DFT results

When NiAg2Mn2O6 in R3 (external pressure of 2 GPa) is calculated with HSE06 hybrid DFT, the maximum spin magnetic moment on a single atom is 2.986 μ_B.
When Na2FeH4 in I4/mmm is calculated with PBEsol+SOC (remark: doubtful), the maximum spin magnetic moment on a single atom is 1.128 μ_B.
We ran DFT (PBEsol) on MnS in Cmc2_1 and found that its maximum spin magnetic moment on a single atom is 3.875 μ_B. In the lab, MnS (α, Fm-3m) shows an ordered moment of 5 μB (for Mn, low temperature, neutron diffraction).
We ran DFT-LDA on Mn5SeTe4 in I-4m2 (remark: not the ground state) and found that its maximum spin magnetic moment on a single atom is 4.854 μ_B.
We ran AM05 on LaMnGe in Pmmn (spins up-down-up-down) and found that its maximum spin magnetic moment on a single atom is 2.865 μ_B and its E − E(FM start) is -103.8 meV per Mn atom. Experiment gives LaMnGe (P4/nmm) an ordered moment of 3.58 μB (for Mn, 2 K, neutron powder diffraction).
We ran DFT (PBEsol) on double perovskite Ba2LuRuO6 (initial space group: Fm-3m) and found that its maximum spin magnetic moment on a single atom is 1.838 μ_B. In experiments on it, the ordered moment is 2.43 μB (powder, for Ru, 5 K, elastic neutron scattering).
When NdSF in P4/nmm is calculated with HSE06 hybrid DFT, the maximum spin magnetic moment on a single atom is 2.839 μ_B.
We ran r2SCAN meta-GGA on Na2MnSiSe4 in P-4 (+1% biaxial strain parallel to (100)) and found that its maximum spin magnetic moment on a single atom is 4.369 μ_B, its E_strained − E_unstrained is 0.622 meV/atom and its half-trace of the in-plane stress tensor (compression negative) is 0.468 GPa.
When AgCrP2S6 in P2/c (ε_[001] = +2.4%, uniaxial) is calculated with MS0 (remark: not the ground state), the maximum spin magnetic moment on a single atom is 2.917 μ_B.
We ran DFT (PBEsol) on GdY3Ga4O12 in Pm and found that its maximum spin magnetic moment on a single atom is 6.857 μ_B.
When TlCdCrI6 in P312 is calculated with DFT (PBEsol), the maximum spin magnetic moment on a single atom is 2.948 μ_B, the MAE (positive for easy axis) is -0.057 meV/atom, the uniaxial magnetocrystalline anisotropy constant K_u (positive for easy axis) is -0.240 MJ/m³ and the orbital contribution to the magnetic moment of the most magnetic element is 0.072 μ_B.
When rhodochrosite (MnCO3) in R-3c ([0001] axis strained by +2%, remaining dimensions unchanged) is calculated with r2SCAN meta-GGA, the maximum spin magnetic moment on a single atom is 4.572 μ_B, the E_strained − E_unstrained is 1.270 meV/atom and the uniaxial stress (tension positive) is 2.450 GPa. Measurements on unstrained MnCO3 (calcite, R-3c) find an ordered moment of 5 μB (for Mn).
We ran HSE06 hybrid DFT on weberite-type Gd3NbO7 in C222_1 and found that its maximum spin magnetic moment on a single atom is 6.845 μ_B.
We ran DFT-LDA on Tl2MnFCl3 in Immm (remark: not the ground state) and found that its maximum spin magnetic moment on a single atom is 4.430 μ_B.
When CaFeTeO6 in P312 (collinear up-up-down state) is calculated with r2SCAN meta-GGA, the maximum spin magnetic moment on a single atom is 1.818 μ_B.
We ran v2-sregTM on NaFeBi2O6 in R3 and found that its maximum spin magnetic moment on a single atom is 3.984 μ_B.
We ran DFT (PBEsol) on double perovskite Ba2DySbO6 and found that its maximum spin magnetic moment on a single atom is 4.819 μ_B.
When MgVF5 in C2/c is calculated with r2SCAN meta-GGA, the maximum spin magnetic moment on a single atom is 1.858 μ_B.
When Ba2OsP2 in I4/mmm (at 3 GPa) is calculated with DFT (PBEsol), the maximum spin magnetic moment on a single atom is 0.256 μ_B.
We ran PBEsol+SOC on GdCuSTe in R-3m and found that its maximum spin magnetic moment on a single atom is 6.703 μ_B and its max. abs. orbital moment on a single atom is 0.066 μ_B.
We ran PBEsol+SOC on ErPt2Zn3 in P6/mmm and found that its maximum spin magnetic moment on a single atom is 2.390 μ_B and its max. abs. orbital moment on a single atom is 3.922 μ_B.
We ran HSE06 hybrid DFT on Sr2CoO3H in Immm and found that its maximum spin magnetic moment on a single atom is 0.473 μ_B.
We ran DFT (PBEsol) on La2MnZnAs2O2 in P-4m2 and found that its maximum spin magnetic moment on a single atom is 3.527 μ_B, its MAE (positive for easy axis) is -0.019 meV/atom, its uniaxial magnetocrystalline anisotropy constant K_u (positive for easy axis) is -0.166 MJ/m³, its orbital contribution to the magnetic moment of the most magnetic element is 0.026 μ_B and its hole conductivity effective mass (directional harmonic mean) is 0.958 mₑ.
We ran HSE06 hybrid DFT on tetragonal ZnV2O4 (external pressure of 4 GPa) and found that its maximum spin magnetic moment on a single atom is 1.813 μ_B. Measurements on ZnV2O4 (I41/amd) at ambient pressure find an ordered moment of 0.65 μB (for V, 1.8 K, neutron powder diffraction).
We ran optPBE-vdW on Ca3CoO in Pm-3m (collinear up-up-down state) and found that its maximum spin magnetic moment on a single atom is 1.452 μ_B and its ΔE with respect to the parallel-spin start is 53.83 meV per Co atom.
We ran HSE06 hybrid DFT on CdCoF5 in Immm and found that its maximum spin magnetic moment on a single atom is 3.338 μ_B.
When NaTiHfTe4 in Cm (fixed NaCrHfTe4 cell) is calculated with HISS, the maximum spin magnetic moment on a single atom is 0.976 μ_B.
When KFeF6 in R-3 is calculated with r2SCAN+SOC, the maximum spin magnetic moment on a single atom is 2.509 μ_B and the max. abs. orbital moment on a single atom is 0.002 μ_B.
When MnCrF5 in C2/c is calculated with vdW-DF-C09, the maximum spin magnetic moment on a single atom is 4.611 μ_B.
We ran PBEsol+SOC on PuCl3 in P6_3/m and found that its maximum spin magnetic moment on a single atom is 4.643 μ_B and its max. abs. orbital moment on a single atom is 3.401 μ_B.
When FrCrF6 in R-3m (spins antiparallel between neighbouring (0001) planes) is calculated with r2SCAN meta-GGA, the maximum spin magnetic moment on a single atom is 1.134 μ_B and the ΔE vs. ferromagnetic start is 19.27 meV per Cr atom.
We ran r2SCAN meta-GGA on CuZrF6 in P21/c and found that its maximum spin magnetic moment on a single atom is 0.789 μ_B.